{"compound": "B3 BeSe", "system": "+1.6% (110) biaxial strain", "method": "r2SCAN", "cell volume per atom [A^3/atom]": 17.7}
{"compound": "CsO4I", "space_group": "I41/amd", "method": "sX-LDA", "cell volume per atom [A^3/atom]": 19.8, "measured": "CsO4I (Pnma): volume 21.20 Å³/atom (diffraction)"}
{"compound": "SrMgZn2", "space_group": "Amm2", "method": "HSEsol", "cell volume per atom [A^3/atom]": 24.5}
{"compound": "VIr3", "space_group": "Pm-3m", "system": "uniaxial strain ∥ [001]: +1.5%", "method": "optB88-vdW", "cell volume per atom [A^3/atom]": 14.2, "measured": "unstrained VIr3 (Pm-3m): volume 13.83 Å³/atom (diffraction)"}